Simulation summary

HSE gives orthorhombic W2MoSi6 [C222, orthorhombic] (+2.4% biaxial strain in the (100) plane) a calculated smallest direct gap of 1.009 eV.
PBE+D4 predicts that tetragonal CdZnSe2 [P-4m2, tetragonal] has a volume of 25.8 Å³ per atom.
GGA-PBE gives tetragonal BaNi2Bi2O [P4/mmm, tetragonal] (remark: doubtful) a volume of 21.4 Å³ per atom.
GGA-PBEsol gives MnP-type NiSi [Pnma, orthorhombic] (+2.4% biaxial strain in the (001) plane) a lattice constant a of 5.242 Å, a lattice constant b of 3.430 Å, a lattice constant c of 5.370 Å, a density of 5.970 g/cm³, a mean distance to the nearest neighbour of 2.284 Å and a shortest distance from Ni to its first shell of neighbours of 2.284 Å. Measurements on NiSi (Pnma) find a = 5.173, b = 3.338, c = 5.605 Å (diffraction, on the paper's own axes). Measurements on unstrained NiSi (B31 (MnP type), Pnma) find a density of 5.86 g/cm³.
r²SCAN+D3(BJ) gives Ag [Fm-3m] a bulk modulus of 115 GPa. In experiments on it, the bulk modulus is 104 GPa (fcc, 293 K, adiabatic).
PET-MAD-S 1.6 (machine-learned potential) gives B4 ZnO (+1% uniaxial strain along [11-20], other dimensions held) a lowest optical phonon at the zone centre (negative if imaginary) of 94.04 cm⁻¹.
GGA-PBEsol gives zinc-blende ZnS [F-43m, cubic] (+1% biaxial strain in the (111) plane) a calculated band gap of 1.96 eV. In the lab, unstrained ZnS (sphalerite, F-43m) shows a band gap of 3.6 eV (at Γ).
rSCAN predicts that trigonal V4CN3 [P3m1, trigonal] (at 4.5 GPa) has a density of states within about 0.2 eV of the Fermi level of 0.652 states/eV per atom.
GGA-PBE predicts that Ni4SiGe3 [Pm] has a density of states within about 0.2 eV of the Fermi level of 0.282 states/eV per atom.
GGA-PBEsol predicts that D03 Mn3Ga (no spin) has a density of states within about 0.4 eV of the Fermi level of 1.647 states/eV per atom and an energy relative to the ferromagnetic start of 48.54 meV per Mn atom.
r²SCAN gives triclinic SnSiGeO6 [P1, triclinic] (-3% biaxial strain in the (001) plane) a longest distance from Ge to its first shell of neighbours of 1.753 Å and a strain normal to the (001) plane of 1.500 %.
GGA-PBEsol gives YAl4N5 [R-3m] a mean electron mass of 0.46 electron masses.
optB88-vdW gives rhombohedral PbSrF4 [R-3m, rhombohedral] a hole mass (harmonic mean over directions) of 4.828 m_e, a shear modulus (Hill average) of 25.25 GPa, a Young's modulus (Hill average) of 68.44 GPa, an elastic constant C11 of 111.5 GPa and an elastic constant C12 of 59.66 GPa.
DFT-LDA predicts that hexagonal SnWTe4 [P-6m2, hexagonal] has a density of states within about 0.2 eV of the Fermi level of 0.394 states/eV per atom.
GGA-PBE gives layered LiTiS2 [P-3m1, trigonal] a volume of 15.9 Å³ per atom. In the lab, LiTiS2 (P-3m1) shows a volume of 16.03 Å³/atom (diffraction).
PBE0@PBE predicts that orthorhombic KAsO2 [Pbcm, orthorhombic] (-2% biaxial strain in the (100) plane) has a calculated band gap of 5.67 eV.
GGA-PBEsol gives Ti3SiO8 [Cmmm] (on the lattice of Sn3SiO8) a calculated band gap of 1.34 eV.
GGA-PBEsol predicts that cubic CuSe [F-43m, cubic] has a volume of 19.8 Å³ per atom. As measured, CuSe (P63/mmc) has a volume of 19.31 Å³/atom (diffraction).
GGA-PBE predicts that rhombohedral LiAlF4 [R-3m, rhombohedral] has an energy of formation of -3.06 eV per atom.
rigid-ion Morse (force field) gives ScAlO3 [R-3] (R3 order with 36% unlike pairs) a volume of 10.2 Å³ per atom. When ScAlO3 (Pnma) is measured, the volume is 9.30 Å³/atom (diffraction).
r²SCAN gives rhombohedral Zr3CN [R-3, rhombohedral] (-0.8% uniaxial strain along [0001]) a volume of 14.9 Å³ per atom.
DFT-LDA predicts that cubic V2GaO4 [Fd-3m, cubic] (+2% biaxial strain in the (110) plane) has a density of states within about 0.4 eV of the Fermi level of 0.684 states/eV per atom, an energy relative to the unstrained cell of 6.633 meV/atom and a mean in-plane stress, positive in tension of 5.657 GPa.
r²SCAN gives InPS4 [I-4] (+1.5% biaxial strain in the (100) plane, other dimensions held) a mean distance to the nearest neighbour of 2.127 Å, a shortest distance from S to its first shell of neighbours of 2.051 Å and a longest distance from S to its first shell of neighbours of 2.053 Å.
r²SCAN predicts that monoclinic HfTiS4 [P2_1/m, monoclinic] (remark: without LO-TO splitting) has a top optical phonon of 361 cm⁻¹.